Computed values

Calculations on Hf3TiSe8 in C2/m, #12 with PET-MAD-S 1.6+D3(BJ) (machine-learned potential) (remark: without LO-TO splitting) yield a highest phonon wavenumber at q = 0 (without LO–TO splitting) of 255 cm^-1.
With GGA-PBEsol, we obtain for a neutral N vacancy (next to 5 Mo and 1 Ru) in Mo2RuN3 in Cc (36-atom cell, from the pure elements) a ΔEf of 1.50 eV.
Calculations on the (100) face of AgIn in C2/m, #12 (9.8 Å thick film) with GGA-PBE yield an average nearest-neighbor distance of 2.964 Å, a z_max − z_min of the slab's atomic positions of 7.892 Å and a smallest interatomic separation of 2.922 Å.
With GGA-PBE, we obtain for Co2Cu3 in Immm, #71 a total magnetic moment per atom of 0.68 μ_B/atom.
Calculations on a sheet of Sb2Te3 (antimony telluride) (at an in-plane biaxial strain of -0.5%) with PW91 yield an electron affinity of 3.83 eV.
Calculations on Li2Mg in Cmcm with GGA-PBEsol yield a density of states N(E) averaged over approximately EF ± 0.4 eV of 0.485 states/eV per atom.
With MACE-MPA-0 (machine-learned potential), we obtain for the (010) face of SrTaNO2 in Pmc21, #26 (11.5 Å thick film) a surface formation energy of 1.40 J/m^2.
With GGA-PBEsol, we obtain for a (001) film of AlTaO4 (about 10 Å thick) an IP of 6.82 eV.
Calculations on alpha-boron in R-3m, #166 with GGA-PBE yield a calculated minimum vertical band gap of 1.912 eV. Experiment gives B (amorphous) a smallest direct gap of 1.38 eV (film, from spectral dependence of imaginary permittivity, optical constants).
Calculations on the (101) face of PtCuAl4 in P4/mmm, #123 (6.7 Å thick film) with r²SCAN yield a calculated band-gap energy of 0.00 eV.
With GGA-PBEsol, we obtain for the (100) surface of Nb2AsP in Imm2 (6.7 Å film) a density of states N(E) averaged over approximately EF ± 0.2 eV of 0.661 states/eV per atom.
With GGA-PBEsol, we obtain for the (110) surface of zinc-blende CuCl in F-43m (16.8 Å film) (remark: doubtful: the cells may differ in a second way, such as a distortion that only some of them made, so their differences needn't come from the stated change) an average nearest-neighbor distance of 2.245 Å, a z_max − z_min of the slab's atomic positions of 15.72 Å and a smallest interatomic separation of 2.214 Å.
With PET-OMat-S (machine-learned potential), we obtain for a neutral C vacancy in YNi2B2C in I4/mmm (30-atom cell, from the pure elements) a ΔEf of 1.03 eV.
Calculations on Li4NI in R-3m, #166 with PET-OMat-S (machine-learned potential) yield a compression modulus of 35 GPa.
With HSE, we obtain for the neutral zinc vacancy (site 3 of 3) in MgHgZn3S5 in Cm, #8 (30-atom supercell) (remark: doubtful: the moment doesn't fit the electron count, so bands are partly filled on this k-mesh) a calculated widest band gap in the vicinity of the Fermi level of 1.913 eV, a calculated energy gap between occupied and unoccupied states of 0.000 eV, a cell spin magnetic moment of 1 μB and a largest local magnetic moment (spin contribution) of 0.345 μB.
Calculations on a sheet of WSSe in R3m (1 layer) with PBE+D3(BJ) yield a calculated band-gap energy of 1.79 eV. As measured, WSSe (R3m) has an optical gap of 1.77 eV (film, 1 layer, 295 K, micro-photoluminescence peak).
With DFT-LDA, we obtain for a sheet of SnGeBi4Te8 in C2/m, #12 (1L) a directional harmonic mean hole mass ⟨1/mh*⟩⁻¹ of 0.615 mₑ.
Calculations on willemite-II silicon nitride in I-43d, #220 with GGA-PBEsol yield a lattice constant a of 6.457 Å.
With PET-OMAD-S (machine-learned potential), we obtain for AuCuSn2 in P-3m1 an elastic stiffness c44 of 36.45 GPa.
Calculations on a neutral lithium interstitial in Mg2AgCuSb2 in R3m, #160 (24-atom supercell) with GGA-PBE yield a displacement d_max of the most displaced host atom of 0.144 Å.
With rev-vdW-DF2, we obtain for a neutral Fe vacancy in FeBr3 in R-3 (32-atom cell, Br-rich) a ΔEf of 0.16 eV.
Calculations on the (001) face of Sr2FeO4 in I4/mmm, #139 (18.7 Å thick film) with GGA-PBE yield a largest local magnetic moment (spin contribution) of 2.769 μB.
With r²SCAN, we obtain for the (001) surface of Ni2GeSi in P21/m (11.5 Å film) a calculated band-gap energy of 0.00 eV.
With GGA-PBEsol, we obtain for a sheet of MoSeTe in R3m (2 layers) (remark: doubtful) an electron affinity of 4.67 eV.
With SevenNet-0 (machine-learned potential), we obtain for the (0001) face of α-quartz silica (5.5 Å thick film) a surface formation energy of 2.22 J/m^2. Experimentally, SiO2 (quartz, P3121) has a mean surface energy of 0.78 J/m² (powder).
With DFT-LDA, we obtain for the neutral tellurium vacancy (next to 3 W) in WMoTe4 in P-6m2, #187 (24-atom cell, chemical potentials of the pure elements) (remark: doubtful: it includes the strain energy of another functional's geometry) a ΔEf of 3.43 eV.
With GGA-PBE, we obtain for nitrogen at the oxygen position (site 2 of 2) in GeSiO4 in C2221, #20 (6.25% N doping) a lattice constant a of 7.207 Å, a b of 7.242 Å, a cell parameter along the c axis of 7.092 Å, a mean dopant-site bond length (CN = 2) of 1.781 Å and a ΔV/V (per-atom volumes) of 0.795 %.
Calculations on Cd3HgZnTe5 in P1, #1 with optB88-vdW yield a directional harmonic mean hole mass ⟨1/mh*⟩⁻¹ of 0.103 mₑ.
Calculations on a neutral nitrogen self-interstitial in GaAlN2 in P3m1, #156 (48-atom supercell) with GGA-PBEsol yield a cell spin magnetic moment of 1 μB and a largest local magnetic moment (spin contribution) of 0.259 μB.
Calculations on Ta6C2N in P312, #149 with GGA-PBEsol yield a vL (polycrystal) of 5.660 km/s, a vt (polycrystal) of 3.138 km/s and an elastic Debye temperature θD of 438.0 K.
Calculations on InAl2GaO6 in R3, #146 with GGA-PBEsol yield a cell volume per atom of 9.7 Å³/atom.
With EAM (force field), we obtain for L1₂-ordered AgPd3 a VRH shear modulus G of 42.96 GPa, an E_Hill of 119.0 GPa, a largest normal-mode wavenumber at the simulation cell's Brillouin-zone center of 205.6 cm^-1, a mixing energy relative to Ag and Pd in the Fm-3m structure of 55.25 meV per atom, a VRH Poisson's ratio of 0.385 and a vL (polycrystal) of 4.425 km/s.